Computed values

Crystal & Space group & System & measured & Theory & Remark & Result \\
\hline
Sc$_3$CuAl$_2$ & - & (101) slab, film thickness ~12 Å, {310}-oriented with respect to the parent cubic axes, Mg in place of the outermost Al & - & r2SCAN meta-GGA & - & work function Φ 3.1 eV \\
Cd$_3$Hg$_2$S$_2$Te$_3$(010) surface & Cm & 6.6 Å thick film & - & DFT (PBEsol) & - & surface energy γ 0.3 J/m^2 \\
Sr$_3$Mg$_2$Au$_3$Sn(110) surface & Amm2 & 8.2 Å thick film & - & r2SCAN+D3(BJ)+SOC & doubtful: it includes the strain energy of another functional's geometry & surface energy γ 1.0 J/m^2 \\
TiPtGe2 & Pmc21 & (110) surface, 8.9 Å film & - & r2SCAN+rVV10 & doubtful: it includes the strain energy of another functional's geometry & surface energy γ 1.3 J/m^2 \\
YV$_2$Pd$_9$ & P4/mmm & gold replacing palladium (site 2 of 4), 1 out of 18 & - & r2SCAN meta-GGA & doubtful & density of states N(E) averaged over approximately E$_F$ ± 0.4 eV 0.633 states/eV per atom; spin polarisation near the Fermi level 52.28 %; net μ$_{spin}$ per cell 5.748 Bohr magnetons \\
FeCoNi$_2$(10-10) surface & P-3m1 & 8.5 Å thick film & - & HISS & - & calculated VBM–CBM gap 0.0 eV \\
Hf$_4$NbW$_3$C$_6$ & P1 & - & - & PET-OMAD-S (machine-learned potential) & - & polycrystalline transverse sound velocity 3.077 km s⁻¹; Θ$_D$ (elastic) 436.6 K \\
Sc$_2$Co$_3$Al(10-10) surface & P6$_3$/mmc & 4.3 Å thick film & - & DFT (PBEsol) & - & surface energy γ 2.1 J/m^2 \\
BaAu$_2$GaSi & P4/nmm & neutral vacant barium site, 30-atom cell, chemical potentials of the pure elements & - & DFT-LDA & doubtful: it includes the strain energy of another functional's geometry & defect formation enthalpy ΔH$_f$ 4.0 eV \\
Cd$_3$Zn$_2$SeTe$_4$ & F222 & phosphorus replacing tellurium (next to 2 Cd and 2 Zn), 1 out of 12 & - & DFT-LDA & doubtful: it includes the strain energy of another functional's geometry & substitution energy 1.3 eV \\
Fe$_4$Co$_3$(0001) surface & R-3m & 5.7 Å thick film & - & r2SCAN meta-GGA & - & surface energy γ 2.6 J/m^2 \\
ZnP$_2$ & Pna2$_1$ & - & ZnP2 (P21/c): hole mass = 4.27 m_e (along a, exciton reflectivity and transmission spectra) & r2SCAN meta-GGA & doubtful & harmonic mean of the directional hole effective masses 0.414 m_e \\